Computed values

rock-salt muriate of potash (Fm-3m); SCAN; formation energy -2.26 eV/atom; vs measured: formation enthalpy -436.7 kJ/mol (298 K, Kubaschewski thermochemical tables)
B2 caesium bromide; GGA-PBEsol; static dielectric constant 8.0; vs measured: static permittivity 6.67
alpha-thorium dicarbide; PBE0; lattice constant a 6.763 Å; lattice constant b 4.179 Å; lattice constant c 6.732 Å; cell angle β 102.63 degrees; vs measured: a = 6.691, b = 4.231, c = 6.744 Å (monoclinic C2/c, powder, on the paper's own axes)
BaPd(IO3)4 (P1); PBE0; volume 17.5 Å³/atom; vs measured: volume 16.60 Å³/atom (293 K, diffraction)